Calculated properties

Calculations on the (11-20) facet of rhombohedral Al2PAs (R3m) (9.9 Å thick layer) with SCAN yield a computed direct gap E_g,dir of 1.551 eV.
With TPSS, we obtain for the (100) facet of tetragonal germanium dioxide (8.8 Å thick layer) a computed direct gap E_g,dir of 2.588 eV. When bulk GeO2 (rutile, P42/mnm) is measured, the band gap is 4.68 eV (10 K, optical absorption).
Calculations on an isolated sheet of monoclinic Ta2S5 (C2/m) (2-layer) with LDA (remark: doubtful: the gap is so narrow that the bands may be crossed or inverted) yield a computed direct gap E_g,dir of 0.104 eV.
With PW91, we obtain for the (100) facet of tetragonal HfTiO4 (hafnium titanate) (I-4m2) (3.9 Å thick layer) a computed direct gap E_g,dir of 3.970 eV.
With PBE, we obtain for the (100) surface of In2GaAs3 (Imm2) (8.4 Å film) a computed direct gap E_g,dir of 0.979 eV.
With HSE06@PBE, we obtain for an isolated sheet of monoclinic SnGeSb4Te8 (P2/m) (2-layer) a computed direct gap E_g,dir of 0.594 eV.
Calculations on the (100) facet of α-cristobalite-like carbon dioxide (P41212) (4.1 Å thick layer) with HSE06@PBE yield a computed direct gap E_g,dir of 6.971 eV.
Calculations on zinc-blende CdTe (F-43m) with HSE06@PBE yield a computed direct gap E_g,dir of 1.558 eV. Experiment gives it a band gap of 1.56 eV (zincblende, 300 K).